DFT results

When delafossite CuInO2 [R-3m, #166] (uniaxial strain ∥ [11-20]: -0.75%) is calculated with r2SCAN (remark: without LO-TO splitting), the top optical phonon is 672 cm-1. In experiments on unstrained CuInO2 (3-layer polytype, R-3m), the highest zone-centre phonon is 678 cm⁻¹ (powder, Raman). We ran DD-r²SCANH on CrVO4-type InVO4 ((100) biaxial strain, ε_∥ = +1.5%, ε_⊥ = 0) and found that its calculated smallest direct gap is 5.879 eV.